magnesium boron nitride (P4/mmm) by WC (remark: doubtful: it includes the strain energy of another functional's geometry) → formation enthalpy -1.1 eV per atom
V₂Hf₂CN₂ (Imm2) by PBEsol (remark: without LO-TO splitting) → highest phonon wavenumber at q = 0 (without LO–TO splitting) 687 cm-1
TiZr₃N (Pm-3m) by WC (remark: without LO-TO splitting) → highest phonon wavenumber at q = 0 (without LO–TO splitting) 546 cm-1
NbTi₅ (Cmmm) by PBEsol → density 5.502 g/cm³, average nearest-neighbor distance 2.732 angstrom, a-axis length 4.563 angstrom, unit-cell edge length b 13.59 angstrom, cell parameter along the c axis 3.235 angstrom, ⟨d⟩ from the Nb site to its 8 NNs 2.729 angstrom
Cu3Sn4 (C2/m) by PBEsol → cell volume per atom 19 A^3/atom
MoPt2-type VPt2 (Immm), +2% biaxial strain in the (001) plane, other dimensions held by MEAM (force field) → elastic strain energy 20.22 meV/atom, mean in-plane stress σ∥ (positive = tensile) 10.60 GPa
GaAl2As3 (Imm2), at 1 GPa by HSE06 → calculated band gap 2.1 eV
MgCd2S3 (P-3m1), -1.5% biaxial strain in the (0001) plane, other dimensions held by r²SCANh → calculated band gap 2.0 eV
RuNbSi (P4/nmm), lattice fixed to that of NbCoSi by r²SCAN → density of states within about 0.2 eV of the Fermi energy 0.657 states/eV per atom, direction-averaged Drude plasma frequency 4.718 eV, intraband plasma frequency ωp (E ∥ ab) 5.409 eV, c-axis Drude plasma frequency 2.875 eV, directionally averaged resistivity–mean free path product 9.884 10⁻¹⁶ Ω m², ρλ perpendicular to the c-axis 7.921 10⁻¹⁶ Ω m²
ZnPt₆Sb (Fm-3m) by r²SCAN (remark: without LO-TO splitting) → highest phonon wavenumber at q = 0 (without LO–TO splitting) 194 cm-1
Mo₂V (Cmcm) by PBEsol → ρ(300 K) 5 μΩ cm
ordered Rb₀.₅Cs₀.₅YSe₂ (P-6m2) by PBEsol → formation enthalpy -1.8 eV per atom
LiNbO2 (P63/mmc), -1% uniaxial strain along [11-20] by MS0 → elastic strain energy 1.410 meV/atom, uniaxial stress (tension positive) -4.293 GPa
SnAgAu (F-43m) by r²SCAN → elastic stiffness constant C44 9.18 GPa, Hill-averaged Poisson ratio 0.461, longitudinal wave speed cL in a polycrystal 2.990 km/s, aggregate shear-wave velocity VS 0.803 km/s, Debye temperature derived from elastic moduli 96.84 K
TlPtTa (F-43m) by PET-OMat-S (machine-learned potential) → frequency of the lowest Γ-point optical mode (negative values denote imaginary frequencies) 127.7 cm-1
zinc germanium nitride (I-42d) by PBEsol (remark: without LO-TO splitting) → highest phonon wavenumber at q = 0 (without LO–TO splitting) 746 cm-1 [measured: ZnGeN2 (Pna21): highest zone-centre phonon 785.9 cm⁻¹ (single crystal, polarized micro-Raman)]